Computed values

When ZnP4 in P2_1/c, #14 is calculated with LAK, the theoretical energy band gap is 1.02 eV.
When Sr3YRuO6 in R-3c, #167 is calculated with hybrid DFT (HSE06), the theoretical energy band gap is 1.90 eV.
When Ga2Si2O7 in P-1 is calculated with DFT (r2SCAN), the theoretical energy band gap is 4.56 eV.
Experiment gives MnO (Fm-3m) a band gap of 3.9 eV. When MnO in P6_3/mmc, #194 is calculated with r2SCAN+U, the theoretical energy band gap is 2.11 eV.
We ran hybrid DFT (HSE06) on LiScGeS4 in Cmcm and found that its theoretical energy band gap is 0.79 eV.
When Tb6OsO12 in R-3, #148 is calculated with DFT (r2SCAN) (remark: 4f levels left out), the theoretical energy band gap is 0.26 eV.
When Ru2VO6 in P2_1/c, #14 is calculated with r2SCAN+U, the theoretical energy band gap is 0.06 eV.
We ran r2SCAN+U on YTi15O24 in R-3 and found that its theoretical energy band gap is 0.89 eV.
We ran hybrid DFT (HSE06) on CaY2O4 in Fd-3m and found that its theoretical energy band gap is 5.80 eV.
We ran hybrid DFT (HSE06) on CrOsO4 in I4_1md, #109 and found that its theoretical energy band gap is 0.79 eV.
We ran r2SCANh on CaC2 in P2, #3 and found that its theoretical energy band gap is 1.61 eV.
When Be4N2Se in Fd-3m is calculated with hybrid DFT (HSE06), the theoretical energy band gap is 3.91 eV.
We ran r2SCAN+rVV10 on CuTiTeO5 in P-1, #2 and found that its theoretical energy band gap is 1.33 eV.
When Al2ZrO5 in C2/c, #15 is calculated with hybrid DFT (HSE06), the theoretical energy band gap is 4.68 eV.
We ran r2SCAN+rVV10 on Co2BPSe6 in P-1, #2 and found that its theoretical energy band gap is 0.18 eV.
We ran hybrid DFT (HSE06) on LiZn2ScS4 in R-3m, #166 and found that its theoretical energy band gap is 2.66 eV.